First-principles data

Task: estimate the r2SCAN with independent particles and HSE06's gap, at long wavelengths result for MoZnBa3O7 (Cmcm).
Answer: long-wavelength birefringence in the independent-particle approximation 0.002 and n(0) (IPA) 2.17

Q: What does r2SCAN+rVV10 with independent particles and HSE06's gap, at long wavelengths give for Sn3I8Cl12 (C2)?
A: The long-wavelength birefringence in the independent-particle approximation is 0.861 and the n(0) (IPA) is 2.28.

Task: estimate the r2SCAN+rVV10 with independent particles and G0W0's gap, at long wavelengths result for MgCs2I2Cl2 (I4/mmm).
Answer: long-wavelength birefringence in the independent-particle approximation 0.025 and n(0) (IPA) 1.71

Task: estimate the r2SCAN with independent particles and HSE06's gap, at long wavelengths result for SnZr2O5 (P21/c).
Answer: long-wavelength birefringence in the independent-particle approximation 0.056 and n(0) (IPA) 2.32

Q: What does r2SCAN with independent particles and HSE06's gap, at long wavelengths give for tetragonal SnF2?
A: The long-wavelength birefringence in the independent-particle approximation is 0.028 and the n(0) (IPA) is 1.80.

Task: estimate the r2SCAN+rVV10 with independent particles and r2SCAN+rVV10's gap, at long wavelengths result for vacancy-ordered double perovskite Cs2TeI6.
Answer: long-wavelength birefringence in the independent-particle approximation 0.000 and n(0) (IPA) 2.61

Q: What does r2SCAN+rVV10 with independent particles and HSE06's gap, at long wavelengths give for In2ZnS4 (P3m1)?
A: The long-wavelength birefringence in the independent-particle approximation is 0.177 and the n(0) (IPA) is 2.59.
Experiment gives In2ZnS4 (R3m) a refractive index of 2.5 (single crystal, at 480 nm, interference fringes at 10 micrometre wavelength).

Q: What does r2SCAN with independent particles and G0W0's gap, at long wavelengths give for SnTiBa2O6 (Amm2)?
A: The long-wavelength birefringence in the independent-particle approximation is 0.039 and the n(0) (IPA) is 2.05.

Task: estimate the r2SCAN+rVV10 with independent particles and HSE06's gap, at long wavelengths result for WSi2P4 (P63/mmc).
Answer: long-wavelength birefringence in the independent-particle approximation 0.637 and n(0) (IPA) 3.69

Q: What does r2SCAN+rVV10 with independent particles and HSE06's gap, at long wavelengths give for Ba4Sb2ICl (R-3m)?
A: The long-wavelength birefringence in the independent-particle approximation is 0.002 and the n(0) (IPA) is 2.51.

Task: estimate the r2SCAN with independent particles and HSE06's gap, at long wavelengths result for Zn4Hg3Ca4F18 (P-1).
Answer: long-wavelength birefringence in the independent-particle approximation 0.299 and n(0) (IPA) 1.75

Q: What does r2SCAN with independent particles and HSE06's gap, at long wavelengths give for CdYRbSe3 (Cmcm)?
A: The long-wavelength birefringence in the independent-particle approximation is 0.127 and the n(0) (IPA) is 2.29.